Computed values

| Compound | Symmetry | Case | measured | Method | Remark | Bulk elastic modulus [GPa] |
|---|---|---|---|---|---|---|
| LaRe3Si2 | No. 191 | - | - | SevenNet-l3i5 (machine-learned potential) | doubtful: it relaxed to a cell whose proportions differ from the given one's by over 8% | 208 |
| SnCd2F6 | No. 63 | - | - | PET-MAD-S 1.6 (machine-learned potential) | - | 98 |
| β-Sn3N4 | - | - | Sn3N4 (γ, spinel, Fd-3m): bulk modulus = 149 GPa (equation of state) | DFT-PBEsol | - | 115 |
| MnPt5Ni6 | No. 123 | - | - | PET-OMat-S (machine-learned potential) | - | 198 |
| zinc-blende CdS | No. 216 | - | CdS (P63mc): bulk modulus = 60.7 GPa | DFT-PBEsol | - | 61 |
| zinc-blende CdTe | F-43m | - | bulk modulus = 42 GPa (zincblende, powder, high-pressure XRD) | Stillinger-Weber (force field) | - | 43 |
| PbGe | No. 216 | on the lattice of PbSn | - | MS2 | - | 17 |
| YSc2InN4 | No. 99 | - | - | MACE-MPA-0 (machine-learned potential) | - | 169 |